Computed values

Within SevenNet-l3i5 (machine-learned potential), Sr2ZrNbO6 (space group P4/mmm) is found to have a bulk modulus of 155 GPa.
B2 AgSc (space group Pm-3m, no. 221) was studied in r2SCAN, where its bulk modulus equals 89 GPa.
Within PET-OMat-S (machine-learned potential), Ta2TiC2 (space group R-3m) is found to have a bulk modulus of 236 GPa.
ScAlB4 (space group Pmmm) was studied in PET-OMat-S (machine-learned potential), where its bulk modulus equals 182 GPa.
As₃Ga₅InP₃ (space group P3m1, no. 156) was studied in PET-OMat-S+D3(BJ) (machine-learned potential), where its bulk modulus equals 69 GPa.
NbSi₄TaTi₂ (space group Pmm2, no. 25) was studied in PET-MAD-S 1.6 (machine-learned potential), where its bulk modulus equals 146 GPa.
Mg (elemental magnesium) (space group R-3m, no. 166) was studied in PET-OMat-S (machine-learned potential), where its bulk modulus equals 30 GPa. As measured, Mg (hcp, P63/mmc) has a bulk modulus of 35.5 GPa (298 K, self-consistent average of single-crystal elastic constants).
Within MEAM (force field), LiMg₂ (space group P-62m, no. 189) is found to have a bulk modulus of 26 GPa.
alpha-stannous sulfide was studied in LDA, where its bulk modulus equals 45 GPa. Measurements on it find a bulk modulus of 36.6 GPa (synchrotron powder XRD under pressure).
Within PBE, marcasite iron ditelluride (space group Pnnm, no. 58) is found to have a bulk modulus of 92 GPa.
Within GFN1-xTB (tight binding), S₈SnTi₃ (space group P-4, no. 81) (remark: doubtful: it relaxed to a cell whose proportions differ from the given one's by over 8%) is found to have a bulk modulus of 20 GPa.
Within PET-OMat-S (machine-learned potential), Be₄S₇SeZn₄ (space group P3m1, no. 156) is found to have a bulk modulus of 75 GPa.